Simulation summary

r2SCAN+U+rVV10 predicts that manganese(IV) selenite (Mn(SeO3)2) (No. 14) has a mean atomic volume of 13.5 Å³ per atom.

r²SCAN predicts that intermetallic Fe2Ir (No. 164) has a mean atomic volume of 13.0 Å³ per atom.

r²SCAN predicts that LiO3 (Cmcm) has a mean atomic volume of 9.7 Å³ per atom. Experiment gives LiO3 (Imm2) a volume of 9.78 Å³/atom (diffraction).

r2SCAN+rVV10 predicts that ordered Mg2.5Zn0.5As2 (No. 6) has a mean atomic volume of 20.4 Å³ per atom.